DFT-LDA run on FeCdGa5 in Ama2, on the lattice of FeAl5Cd finished: mean density of states in a window of roughly ±0.4 eV centred on EF = 0.404 states/eV per atom
PBEsol+DMFT run on ScMnGe in P-62m finished: maximum long-time d-shell magnetic moment in the paramagnetic phase = 3.165 μ_B, instantaneous d-shell moment (maximum over sites) = 3.404 μ_B
DFT-LDA run on C22H24S2 in P-1, pressure: 1.5 GPa finished: calculated band gap Eg = 2.6 eV
r2SCAN+rVV10 run on RbInBiH in P3m1, using the CsInBiH cell parameters finished: bulk modulus B = 16 GPa
r²SCAN run on MoPd2Ag in P4/mmm, pressure: 16 GPa finished: calculated band gap Eg = 0.0 eV
PET-OMAD-S (machine-learned potential) run on In2Al6Sb5As3 in P3m1, -1.5% (0001) biaxial strain finished: volume per atom = 27 A^3/atom
rSCAN run on Fe2Pd6CuAg in Cm (remark: doubtful: it includes the strain energy of another functional's geometry) finished: formation energy per atom = -0.1 eV/atom
SevenNet-l3i5 (machine-learned potential) run on AgRh7 in R-3m finished: bulk modulus B = 211 GPa
WC run on LiRhSe2 in P-3m1 finished: calculated direct gap Eg,dir = 0.545 eV
HSE12s run on A15 V3Sn, -0.5% (111) biaxial strain finished: calculated band gap Eg = 0.0 eV; vs experiment: unstrained V3Sn (Pm-3n): band gap 0 eV (a metal, no gap)
EAM (force field) run on L12 Ni3Fe in Pm-3m, +4.5% biaxial strain in the (111) plane finished: strain energy per atom = 57.76 meV/atom, direction-averaged in-plane stress σip (positive for tension) = 15.63 GPa
HSE run on CoAg in R-3m, ferromagnetic finished: total magnetic moment per atom = 1.0 μB/atom